When UPO4Cl(001) surface in Cmcm, #63 (3.5 Å film) is calculated with DFT-HSE06, the magnetic moment is 0.29 μB/atom.

When Rh2NiGe in Fm-3m is calculated with DFT-PBEsol, the magnetic moment is 0.24 μB/atom. In the lab, Rh2NiGe (Fm-3m) shows a saturation moment per atom of 0.1425 μB (4.2 K, magnetization).

We ran DFT-HSE06 on a (110)-oriented film of HfZr2Ag (about 9 Å thick, with Ti for the outermost Zr) and found that its magnetic moment is 0.39 μB/atom.

When the (110) surface of FeCo2 in C2/m (3.4 Å film) is calculated with DFT-PBEsol, the magnetic moment is 2.18 μB/atom.

We ran DFT-PBEsol on the (101) surface of LaCo2As2 in I4/mmm (3.7 Å film) and found that its magnetic moment is 0.16 μB/atom.

We ran DFT-HSE06 on NiRhF6 in P312, #149 and found that its magnetic moment is 0.38 μB/atom.

We ran HISS on YNp3Sb4 in Pm-3m, #221 and found that its magnetic moment is 1.49 μB/atom.

When MnAg3S4(100) surface in I-42m, #121 (11.2 Å film) is calculated with DFT-PBEsol, the magnetic moment is 0.25 μB/atom.